Computed values

Calculations on AlInScN₃ [Cm] (biaxial ε_∥ = -3.6%, (001) plane) with vdW-DF-C09 yield a calculated E_gap of 2.06 eV.
Calculations on YInN2 [P4/nmm] with DFT (PBE) yield a frequency of the lowest Γ-point optical mode (negative values denote imaginary frequencies) of 89.21 1/cm.
With HSE06@PBE, we obtain for InGaSSe [P3m1] a calculated direct band gap of 1.388 eV.
Calculations on BaSrZr2O6 [R3m] with DFT (PBE) yield an electron effective mass of 0.50 m_e.
Calculations on Ga₂In₄As₃Sb₃ [Amm2] (shear strain of +4.5% between the [100] and [010] directions) with DFT (PBE) yield a N(E) within ~0.4 eV of E_F of 0.332 states/eV per atom, an E_strained − E_unstrained of 4.794 meV atom⁻¹ and a shear stress component of 1.286 GPa.
Calculations on CaPt2Al9 [P6/mmm] (+1% biaxial strain in the (0001) plane) with DFT (PBE) (remark: doubtful) yield a N(E) within ~0.4 eV of E_F of 0.352 states/eV per atom.
Calculations on rock-salt MgS [Fm-3m] (+2% biaxial strain in the (001) plane) with DFT-LDA yield a m_h* (harmonic average over directions) of 0.474 m_e, an E_strained − E_unstrained of 7.189 meV atom⁻¹ and an average in-plane normal stress (+ tensile, − compressive) of 3.258 GPa.
Experiment gives Mn3O4 (I41/amd) a formation enthalpy of -1387 kJ/mol (298 K). With DFT (r2SCAN), we obtain for Mn₃O₄ [Fdd2] (remark: doubtful: it includes the strain energy of another functional's geometry) a formation energy per atom of -2.02 eV per atom.
With DFT (PBE), we obtain for zinc-blende GaSb [F-43m] (+1.6% uniaxial strain along [001], other dimensions held) a frequency of the lowest Γ-point optical mode (negative values denote imaginary frequencies) of 208.9 1/cm.
With hybrid DFT (HSE06), we obtain for ordered Mg₀.₅Zn₀.₅Si₀.₅Ge₀.₅O₃ [R3] a calculated E_gap of 5.26 eV.
With HSE06@PBE, we obtain for Ba₂MgTeO₆ [Fm-3m] a calculated direct band gap of 3.469 eV.
Measurements on unstrained Ta2O5 (Pmmm) find a volume of 12.73 Å³/atom (diffraction). With DFT (PBE), we obtain for Ta₂O₅ [Cmmm] (biaxial ε_∥ = +0.75%, (001) plane) a volume of 14.3 Å³ per atom.
Calculations on Al₄CdO₇ [C2/c] (+2.4% uniaxial strain parallel to [100]) with rSCAN yield a volume of 12.2 Å³ per atom.
With DFT (PBEsol), we obtain for LaBiIn2O6 [R32] a frequency of the lowest Γ-point optical mode (negative values denote imaginary frequencies) of -140.0 1/cm.
With DFT (PBEsol), we obtain for ordered Sr₀.₅Ca₀.₅Ni₂As₂ [C2/m] (+1% uniaxial strain parallel to [100]) a volume of 16.7 Å³ per atom.
Calculations on ordered Sn₀.₂₅Ge₀.₂₅Si₀.₅O₂ [Immm] (under 3 GPa pressure) with PET-OMAD-S (machine-learned potential) yield a volume of 9.2 Å³ per atom.
Calculations on ZnGaInO₄ [R3m] (biaxial ε_∥ = +1.2%, (0001) plane) with SevenNet-l3i5 (machine-learned potential) yield an E_strained − E_unstrained of 2.532 meV atom⁻¹ and an average in-plane normal stress (+ tensile, − compressive) of 2.709 GPa.
With WC, we obtain for V₃Au₂S₆Te [P-62m] (remark: doubtful: the average over energy may be far from the value at the Fermi level itself, and can even change the other way) a N(E) within ~0.4 eV of E_F of 0.425 states/eV per atom.
Experimentally, Ga2CdTe4 (I-4) has a volume of 31.32 Å³/atom (diffraction). Calculations on defect chalcopyrite Ga₂CdTe₄ with PET-MAD-S 1.6 (machine-learned potential) yield a volume of 32.7 Å³ per atom.
With DFT (PBEsol), we obtain for CuAgSc₂Cl₈ [P-4] (biaxial ε_∥ = +1.5%, (110) plane) a lattice constant c of 10.75 Å, a mass per unit volume of 2.697 g/cm^3, a nearest-neighbor distance averaged over all atoms of 2.331 Å, a shortest Sc nearest-neighbour distance of 2.340 Å, a largest Sc–ligand distance in the first coordination shell of 2.352 Å and a (110) out-of-plane strain of -1.505 %.
With DFT (PBE), we obtain for SnGe3Se3Te [Pm] a calculated direct band gap of 0.656 eV.
In the lab, NiKF3 (Pm-3m) shows a = 4.018 Å (cubic perovskite) and a density of 3.986 g/cm³ (cubic perovskite, 298 K, X-ray density). Calculations on perovskite NiKF₃ with DFT (PBEsol) yield a unit-cell parameter a of 3.979 Å, a mass per unit volume of 4.080 g/cm^3 and a nearest-neighbor distance averaged over all atoms of 2.154 Å.
Calculations on Fe2Ni4GeSi [P4/mmm] with DFT (r2SCAN) yield a N(E) within ~0.2 eV of E_F of 0.594 states/eV per atom, a spin polarization near E_F of -38.31 % and a maximum local spin moment of 2.773 μ_B.
Calculations on ordered In₀.₃₇₅Ga₀.₆₂₅Te₀.₃₇₅Se₀.₆₂₅ [P3m1] (biaxial ε_∥ = +1.5%, (0001) plane) with PBE+D3(BJ) yield a (0001) out-of-plane strain of -1.190 %.
As measured, unstrained HfO2 (monoclinic, P21/c) has a band gap of 5.8 eV. Calculations on tetragonal HfO₂ (biaxial ε_∥ = +4.5%, (001) plane) with AM05 yield a calculated E_gap of 3.72 eV.
Calculations on WVO₅ [I4mm] with DFT (PBE) yield a mass per unit volume of 4.445 g/cm^3, a nearest-neighbor distance averaged over all atoms of 1.828 Å, a unit-cell parameter a of 5.116 Å, a lattice constant c of 8.985 Å and an average distance from the V site to its 5 nearest neighbors of 1.834 Å.
Calculations on SbVSe₄ [P-6m2] (biaxial ε_∥ = +2%, (0001) plane) with PBE+D3(BJ) yield a volume of 22.8 Å³ per atom.
With DFT (PBEsol), we obtain for TaVC₂ [I4₁/amd] (-1% uniaxial strain parallel to [100]) a volume of 9.9 Å³ per atom.
Calculations on MnTiCaSrO₆ [Pmmm] (biaxial ε_∥ = +0.75%, (001) plane) with PET-OMat-S (machine-learned potential) yield an E_strained − E_unstrained of 1.283 meV atom⁻¹ and an average in-plane normal stress (+ tensile, − compressive) of 2.341 GPa.
In experiments on HInO2 (Pmn21), a = 3.27, b = 4.56, c = 5.26 Å (diffraction, on the paper's own axes). In experiments on unstrained HInO2 (Pmn21), the density is 6.25 g/cm³ (X-ray density). Calculations on HInO2 [Pmn21] (-3.6% biaxial strain in the (001) plane) with DFT (PBE) yield a unit-cell parameter a of 3.217 Å, a length of lattice vector b of 4.475 Å, a lattice constant c of 5.534 Å, a mass per unit volume of 6.162 g/cm^3, a nearest-neighbor distance averaged over all atoms of 1.426 Å and a (001) out-of-plane strain of 2.995 %.
Calculations on ordered Sn₀.₅Ge₀.₅ [I-4m2] with DFT (PBE) yield a N(E) within ~0.2 eV of E_F of 0.456 states/eV per atom and a mean magnitude of the group velocity on the Fermi surface of 12.15 10⁵ m/s.
Calculations on Ni₂Fe₂SiP [Pmc2₁] with DFT (PBE) yield a unit-cell parameter a of 3.547 Å, a length of lattice vector b of 6.784 Å and a lattice constant c of 5.533 Å.